Simulation summary

When AlNb<sub>2</sub>C MAX phase is calculated with revPBE, the K<sub>0</sub> is 169 GPa. Measurements on AlNb2C (P63/mmc) find a bulk modulus of 209 GPa (diamond-anvil cell X-ray diffraction).

We ran PBE0 on V<sub>2</sub>Ba<sub>2</sub>Te<sub>2</sub>O<sub>11</sub> (space group P2<sub>1</sub>/m, No. 11) and found that its unit-cell parameter a is 7.586 angstrom, its b is 7.695 angstrom, its lattice parameter c is 9.667 angstrom and its angle between the a and c axes is 94.07 deg.